Computed values

| formula | symmetry | measured | functional | volume per atom [Å³ per atom] |
|---|---|---|---|---|
| cubic PaRbS3 | Pm-3m | - | hybrid DFT (HSE06) | 29 |
| trigonal Li13Sn2 | P-3m1 | - | DFT-PBE | 19 |
| NaTl-type CdLi | - | - | DFT (r2SCAN) | 19 |
| orthorhombic AlH2Na | Cmcm | - | DFT (r2SCAN) | 16 |
| orthorhombic OsReSc | Cmcm | - | DFT (r2SCAN) | 17 |
| hexagonal EuPdTe | P6_3/mmc | - | DFT-PBE | 26 |
| tetragonal Co4FeMnP2 | P4/nmm | - | DFT (r2SCAN) | 11 |
| tetragonal LuO4Ta | I4_1/amd | LuO4Ta (P2/c): volume = 11.92 Å³/atom (diffraction) | DFT (r2SCAN) | 14 |
| tetragonal AsGaRu4V2 | P4/mmm | - | DFT (r2SCAN) | 13 |
| tetragonal Cl4CsGa | I-4 | Cl4CsGa (Pnma): volume = 32.73 Å³/atom (diffraction) | r²SCAN+rVV10 | 29 |
| rhombohedral AgC4NaSr | R3m | - | DFT (r2SCAN) | 21 |
| triclinic F5O2Sn2Ta | P-1 | - | r²SCAN+rVV10 | 16 |
| monoclinic Ba2S3Zn | C2/m | Ba2S3Zn (Pnma): volume = 26.74 Å³/atom (diffraction) | DFT (r2SCAN) | 28 |
| tetragonal LiMnO2 | - | volume = 9.22 Å³/atom (diffraction) | DFT (r2SCAN) | 9 |
| monoclinic Ca2Hf3O8 | Pm | - | DFT (r2SCAN) | 13 |
| Hf2Ni9Be8 | R-3m | - | DFT (r2SCAN) | 10 |
| rhombohedral AgCl3Fe | R3c | - | DFT (r2SCAN) | 21 |
| orthorhombic Br2Cl4NaV2 | Pnn2 | - | DFT (r2SCAN) | 23 |
| orthorhombic CdH2O2 | Cmc2_1 | CdH2O2 (Cm): volume = 9.85 Å³/atom (diffraction) | r²SCAN+D3 | 10 |
| CaIrO4 | Fdd2 | - | DFT (r2SCAN) | 13 |
| PdPtTe4 | P-3m1 | - | DFT (r2SCAN) | 25 |
| monoclinic B13Li3N14 | P2_1 | - | r²SCANh | 10 |
| monoclinic BrCaO6 | Cc | - | DFT (r2SCAN) | 15 |
| trigonal S2Te | P-3m1 | - | r²SCAN+rVV10 | 25 |
| orthorhombic GeMnY | Pnma | volume = 19.69 Å³/atom (diffraction) | DFT (r2SCAN) | 20 |
| orthorhombic CoH2O2 | Fdd2 | - | DFT (r2SCAN) | 9 |
| tetragonal O4TiZr | I4_1/amd | - | hybrid DFT (HSE06) | 12 |
| tetragonal Ca6GaN2Si | P4/mmm | - | DFT (r2SCAN) | 22 |
| hexagonal Fe6Sn6Zr | P6/mmm | - | r²SCAN+rVV10 | 17 |
| ScB12 | Fm-3m | volume = 7.80 Å³/atom (diffraction) | DFT-PBE | 8 |
| tetragonal At4Cs2Mn | I-42m | - | r²SCAN+rVV10 | 49 |
| hexagonal NPU2 | P6_3/mmc | - | r²SCAN+rVV10 | 18 |